1. Bi2CaMgZn (space group P3m1): DFT (r2SCAN) magnetic moment 0.00 μB per atom
2. Ag2MnTeO6 (space group P-31c): DFT-PBE formation energy -0.91 eV per atom
3. CrGeRh2 (space group Fm-3m): DFT-PBE density 9.78 g/cm³, energy above competing phases 91 meV/atom, cohesive energy 5.10 eV/atom, states at Fermi level 0.67 per eV per atom
4. AgCsF2 (space group P4/mmm): DFT (r2SCAN) shear modulus 4 GPa, Young's modulus 13 GPa
5. Rb2NbSCl5 (space group I4mm): DFT (r2SCAN) electronic permittivity by r2SCAN 3.21
6. CrMnO6Sr2 (space group P-1): DFT (r2SCAN) magnetic moment 0.00 μB per atom
7. Al3CrO12V2 (space group C2/m): DFT (r2SCAN) formation energy -2.69 eV per atom
8. Pa2O5 (space group I4/m): DFT (r2SCAN) magnetic moment 0.00 μB per atom
9. RbVO3 (space group Pbcm): DFT (r2SCAN) shear modulus 14 GPa, Young's modulus 35 GPa
10. NaSb3Zn4 (space group P4/mmm): DFT-PBE density 5.23 g/cm³, energy above competing phases 64 meV/atom, cohesive energy 1.77 eV/atom, states at Fermi level 0.23 per eV per atom
11. TiN (space group P63/mmc): DFT (r2SCAN) bulk modulus 292 GPa; vs experiment: TiN (Fm-3m): bulk modulus 277 GPa
12. CuSi3Y2 (space group P6/mmm): DFT (r2SCAN) volume 18.7 Å³ per atom
13. C3MnS (space group C2/m): r2SCAN+rVV10 formation energy -0.38 eV per atom
14. cotunnite HfO2: DFT (r2SCAN) volume 9.9 Å³ per atom; vs experiment: HfO2 (P21/c): volume 11.53 Å³/atom (diffraction)
15. Ba2CdP2 (space group Cmc21): DFT-PBE computed least direct gap 0.73 eV
16. CdFe2S4 (space group Pban): DFT (r2SCAN) density 3.37 g/cm³, energy above competing phases 82 meV/atom, cohesive energy 3.71 eV/atom
17. CrF6Sc (space group R-3): r2SCAN+U volume 13.4 Å³ per atom
18. CrO6Sr2Zr (space group Fm-3m): r2SCAN+U formation energy -3.14 eV per atom
19. C2FeKN2 (space group Cm): DFT (r2SCAN) (remark: the magnetic order is undecided) largest atomic moment 2.63 μB, magnetisation 0.35 T, lead of parallel spins over the best other order 0.1 meV per magnetic atom
20. antifluorite Rb2Se (space group Fm-3m): r2SCAN+rVV10 computed band gap 2.12 eV
21. Sr2SbF (space group Pmmn): DFT (r2SCAN) density 4.35 g/cm³, cohesive energy 4.07 eV/atom
22. LiNbO5Si (space group Cc): DFT (r2SCAN) computed band gap 3.85 eV
23. Al2CuLiSe4 (space group I-4): hybrid DFT (HSE06) computed least direct gap 3.05 eV
24. IrMgZn2 (space group I4/mmm): DFT (r2SCAN) formation energy -0.34 eV per atom